{"formula": "TlMgSm", "sg": "P6̄2m", "xc": "r²SCAN", "shear modulus [GPa]": 41.9, "Young's modulus [GPa]": 101, "Poisson ratio": 0.21, "density [g/cm³]": 7.98, "hydrostatic bulk modulus [GPa]": 57.7, "universal anisotropy index": 0.29}
{"formula": "Y₄C₂TeS", "sg": "P6̄m2", "xc": "r²SCAN", "shear modulus [GPa]": 66.2, "Young's modulus [GPa]": 163, "Poisson ratio": 0.23, "density [g/cm³]": 5.39, "hydrostatic bulk modulus [GPa]": 99.8, "universal anisotropy index": 0.02}
{"formula": "lithium platinate", "sg": "C2/m", "xc": "r²SCAN", "shear modulus [GPa]": 57.2, "Young's modulus [GPa]": 148, "Poisson ratio": 0.29, "density [g/cm³]": 7.67, "hydrostatic bulk modulus [GPa]": 115, "universal anisotropy index": 0.45}
{"formula": "Al₉LaCa₂", "sg": "R3̄m", "xc": "r²SCAN", "shear modulus [GPa]": 41.7, "Young's modulus [GPa]": 104, "Poisson ratio": 0.25, "density [g/cm³]": 3.12, "hydrostatic bulk modulus [GPa]": 68.1, "universal anisotropy index": 0.17}
{"formula": "IrNiHfSc", "sg": "F4̄3m", "xc": "r²SCAN", "shear modulus [GPa]": 52.8, "Young's modulus [GPa]": 143, "Poisson ratio": 0.35, "density [g/cm³]": 12, "hydrostatic bulk modulus [GPa]": 164, "universal anisotropy index": 0.66}
{"formula": "Al₃W₂Ge", "sg": "P1", "xc": "r²SCAN", "shear modulus [GPa]": 103, "Young's modulus [GPa]": 259, "Poisson ratio": 0.26, "density [g/cm³]": 9.61, "hydrostatic bulk modulus [GPa]": 180, "universal anisotropy index": 0.89}
{"formula": "Ga₄PdRh₃La₂", "sg": "P4̄m2", "xc": "r²SCAN", "shear modulus [GPa]": 27.4, "Young's modulus [GPa]": 76.4, "Poisson ratio": 0.40, "density [g/cm³]": 8.52, "hydrostatic bulk modulus [GPa]": 122, "universal anisotropy index": 0.22}
{"formula": "PtGdAs", "sg": "P6₃/mmc", "xc": "r²SCAN", "shear modulus [GPa]": 47.8, "Young's modulus [GPa]": 126, "Poisson ratio": 0.32, "density [g/cm³]": 11.5, "hydrostatic bulk modulus [GPa]": 112, "universal anisotropy index": 0.33}
{"formula": "Hf₆C₂N₃", "sg": "P3̄1m", "xc": "r²SCAN", "shear modulus [GPa]": 146, "Young's modulus [GPa]": 362, "Poisson ratio": 0.23, "density [g/cm³]": 13.2, "hydrostatic bulk modulus [GPa]": 227, "universal anisotropy index": 0.28}
{"formula": "Ca₃SbBO₃", "sg": "P6₃/mmc", "xc": "r²SCAN", "shear modulus [GPa]": 45.7, "Young's modulus [GPa]": 112, "Poisson ratio": 0.22, "density [g/cm³]": 3.43, "hydrostatic bulk modulus [GPa]": 65.4, "universal anisotropy index": 0.22}
{"formula": "CaAl2Ge2", "sg": "P63/mmc", "xc": "r²SCAN", "shear modulus [GPa]": 35.8, "Young's modulus [GPa]": 90.4, "Poisson ratio": 0.26, "density [g/cm³]": 3.67, "hydrostatic bulk modulus [GPa]": 62.5, "universal anisotropy index": 0.60}
{"formula": "PtTe2", "sg": "R-3m", "xc": "r2SCAN+rVV10", "shear modulus [GPa]": 19.2, "Young's modulus [GPa]": 49.6, "Poisson ratio": 0.29, "density [g/cm³]": 9.19, "hydrostatic bulk modulus [GPa]": 32.5, "universal anisotropy index": 4.2, "measured": "PtTe2 (moncheite, P-3m1): density 10.16 g/cm³"}
{"formula": "Co₂TiSc₂", "sg": "Immm", "xc": "r²SCAN", "shear modulus [GPa]": 39.1, "Young's modulus [GPa]": 105, "Poisson ratio": 0.35, "density [g/cm³]": 5.18, "hydrostatic bulk modulus [GPa]": 112, "universal anisotropy index": 0.50}
{"formula": "silver gallium telluride", "sg": "P4̄m2", "xc": "r2SCAN+rVV10", "shear modulus [GPa]": 16.2, "Young's modulus [GPa]": 43.7, "Poisson ratio": 0.35, "density [g/cm³]": 5.95, "hydrostatic bulk modulus [GPa]": 49.0, "universal anisotropy index": 0.80, "measured": "AgGaTe2 (I-42d): bulk modulus 41.21 GPa (powder); AgGaTe2 (chalcopyrite, I-42d): density 6.05 g/cm³ (X-ray)"}
{"formula": "Cu₂PtPd₉", "sg": "P4/mmm", "xc": "r²SCAN", "shear modulus [GPa]": 54.5, "Young's modulus [GPa]": 149, "Poisson ratio": 0.37, "density [g/cm³]": 12.3, "hydrostatic bulk modulus [GPa]": 185, "universal anisotropy index": 1.4}
{"formula": "GaZnCu₂", "sg": "Pmmn", "xc": "r²SCAN", "shear modulus [GPa]": 55.9, "Young's modulus [GPa]": 147, "Poisson ratio": 0.31, "density [g/cm³]": 8.51, "hydrostatic bulk modulus [GPa]": 129, "universal anisotropy index": 0.20}
{"formula": "Zn₃Ti₂", "sg": "P4/m", "xc": "r²SCAN", "shear modulus [GPa]": 48.9, "Young's modulus [GPa]": 128, "Poisson ratio": 0.30, "density [g/cm³]": 6.41, "hydrostatic bulk modulus [GPa]": 109, "universal anisotropy index": 2.0}
{"formula": "AGGS", "sg": "I4̄", "xc": "r²SCAN", "shear modulus [GPa]": 18.8, "Young's modulus [GPa]": 48.8, "Poisson ratio": 0.30, "density [g/cm³]": 3.95, "hydrostatic bulk modulus [GPa]": 39.9, "universal anisotropy index": 1.2, "measured": "AgGaGeS4 (orthorhombic, Fdd2): density 3.9726 g/cm³ (X-ray density)"}
{"formula": "ordered Ba₀.₅Ca₀.₅Mg", "sg": "P4/mmm", "xc": "r²SCAN", "shear modulus [GPa]": 12.5, "Young's modulus [GPa]": 31.2, "Poisson ratio": 0.25, "density [g/cm³]": 2.58, "hydrostatic bulk modulus [GPa]": 20.4, "universal anisotropy index": 2.0}
{"formula": "Mn2NbGa", "sg": "Fm-3m", "xc": "r²SCAN", "shear modulus [GPa]": 56.7, "Young's modulus [GPa]": 146, "Poisson ratio": 0.29, "density [g/cm³]": 7.55, "hydrostatic bulk modulus [GPa]": 114, "universal anisotropy index": 2.3}
{"formula": "Ru5ZnSi4", "sg": "P4/mmm", "xc": "r²SCAN", "shear modulus [GPa]": 93.8, "Young's modulus [GPa]": 250, "Poisson ratio": 0.33, "density [g/cm³]": 9.03, "hydrostatic bulk modulus [GPa]": 245, "universal anisotropy index": 1.2}
{"formula": "Al₃Zr₃C₅", "sg": "P6₃/mmc", "xc": "r²SCAN", "shear modulus [GPa]": 166, "Young's modulus [GPa]": 392, "Poisson ratio": 0.18, "density [g/cm³]": 5.13, "hydrostatic bulk modulus [GPa]": 205, "universal anisotropy index": 0.03, "measured": "shear modulus 157 GPa (ceramic), Young's modulus 374 GPa (ceramic), density 5.02 g/cm³ (ceramic), bulk modulus 202 GPa (ceramic)"}
{"formula": "CaVO₆P", "sg": "P2₁/c", "xc": "r²SCAN", "shear modulus [GPa]": 39.8, "Young's modulus [GPa]": 104, "Poisson ratio": 0.31, "density [g/cm³]": 3.41, "hydrostatic bulk modulus [GPa]": 88.1, "universal anisotropy index": 1.2}
{"formula": "SnGa₂ZnBa", "sg": "Imm2", "xc": "r²SCAN", "shear modulus [GPa]": 28.1, "Young's modulus [GPa]": 71.2, "Poisson ratio": 0.27, "density [g/cm³]": 6.36, "hydrostatic bulk modulus [GPa]": 50.5, "universal anisotropy index": 0.38}
{"formula": "Rh₃CaC", "sg": "Pm3̄m", "xc": "r²SCAN", "shear modulus [GPa]": 82.0, "Young's modulus [GPa]": 214, "Poisson ratio": 0.31, "density [g/cm³]": 8.49, "hydrostatic bulk modulus [GPa]": 186, "universal anisotropy index": 0.15}
{"formula": "Bi₈AuIr₃", "sg": "R3̄", "xc": "r2SCAN+rVV10", "shear modulus [GPa]": 27.1, "Young's modulus [GPa]": 74.3, "Poisson ratio": 0.37, "density [g/cm³]": 13.4, "hydrostatic bulk modulus [GPa]": 94.2, "universal anisotropy index": 0.45}
{"formula": "TiMnCuS₄", "sg": "Imma", "xc": "r²SCAN", "shear modulus [GPa]": 34.4, "Young's modulus [GPa]": 91.3, "Poisson ratio": 0.33, "density [g/cm³]": 3.94, "hydrostatic bulk modulus [GPa]": 88.0, "universal anisotropy index": 0.54}
{"formula": "antifluorite lithium selenide", "sg": "Fm3̄m", "xc": "r²SCAN", "shear modulus [GPa]": 28.5, "Young's modulus [GPa]": 67.4, "Poisson ratio": 0.18, "density [g/cm³]": 2.88, "hydrostatic bulk modulus [GPa]": 35.3, "universal anisotropy index": 0.03, "measured": "density 2.91 g/cm³"}
{"formula": "IrMnTi₂", "sg": "P4/mmm", "xc": "r²SCAN", "shear modulus [GPa]": 119, "Young's modulus [GPa]": 304, "Poisson ratio": 0.27, "density [g/cm³]": 10.2, "hydrostatic bulk modulus [GPa]": 225, "universal anisotropy index": 0.12}
{"formula": "Ga₈MnZr₂", "sg": "P4/mmm", "xc": "r²SCAN", "shear modulus [GPa]": 47.0, "Young's modulus [GPa]": 122, "Poisson ratio": 0.30, "density [g/cm³]": 7.16, "hydrostatic bulk modulus [GPa]": 98.7, "universal anisotropy index": 0.13}
{"formula": "AlPtO₄", "sg": "I4₁md", "xc": "r²SCAN", "shear modulus [GPa]": 115, "Young's modulus [GPa]": 299, "Poisson ratio": 0.30, "density [g/cm³]": 8.03, "hydrostatic bulk modulus [GPa]": 243, "universal anisotropy index": 1.7}
{"formula": "SnAl₃Y₄", "sg": "Pmm2", "xc": "r²SCAN", "shear modulus [GPa]": 41.8, "Young's modulus [GPa]": 104, "Poisson ratio": 0.24, "density [g/cm³]": 4.43, "hydrostatic bulk modulus [GPa]": 66.9, "universal anisotropy index": 0.69}